| compound | symmetry | system | functional | result | expt. |
|---|---|---|---|---|---|
| Pb$_4$GeS$_3$Se$_2$ | I4mm | - | DD-r2SCANH | calculated smallest valence-to-conduction band gap at the same k-point 1.083 eV | - |
| ordered ZnS$_{0.4}$Se$_{0.6}$ | Imm2 | ε_[010] = +1.2%, uniaxial | HSE06 hybrid DFT | calculated smallest valence-to-conduction band gap at the same k-point 2.644 eV | ZnS0.4Se0.6 (alloy, F-43m): band gap = 2.83 eV (film, optical transmittance) |
| scandium orthoarsenate | Cmmm | - | QSGW | calculated smallest valence-to-conduction band gap at the same k-point 4.072 eV | - |
| Hf$_2$PtS$_6$ | P$\bar{3}$m1 | ε_[11$\bar{2}$0] = +2%, uniaxial | rVV10 | calculated smallest valence-to-conduction band gap at the same k-point 1.256 eV | - |
| ZnIr$_2$S$_4$ | Fd$\bar{3}$m | keeping the ZnIr$_2$Se$_4$ lattice | HSE06 hybrid DFT | calculated smallest valence-to-conduction band gap at the same k-point 2.027 eV | - |
| Ba$_2$ZrHfO$_6$ | Fm$\bar{3}$m | - | GW (G0W0@r2SCAN) | calculated smallest valence-to-conduction band gap at the same k-point 5.062 eV | - |
| In$_2$Ti$_2$O$_7$ | C2/m | - | CAM-B3LYP+SOC | calculated smallest valence-to-conduction band gap at the same k-point 7.952 eV | - |
| Au3Rb2KCs3Cl3 | Cm | - | CAM-B3LYP | calculated smallest valence-to-conduction band gap at the same k-point 5.773 eV | - |
| Sc$_2$Se$_2$Te | Immm | - | WC | calculated smallest valence-to-conduction band gap at the same k-point 1.080 eV | - |
| Mg2Hg2SSe3 | P3m1 | -2% biaxial strain in the (10-10) plane | r2SCAN+rVV10 | calculated smallest valence-to-conduction band gap at the same k-point 0.400 eV | - |
| AgBSe$_2$ | I$\bar{4}$2d | - | r2SCANh | calculated smallest valence-to-conduction band gap at the same k-point 2.690 eV | - |
| CsLaSSe | R3m | - | HSE06 hybrid DFT | calculated smallest valence-to-conduction band gap at the same k-point 3.416 eV; hole effective mass (harmonic mean over directions) 0.711 m_e | - |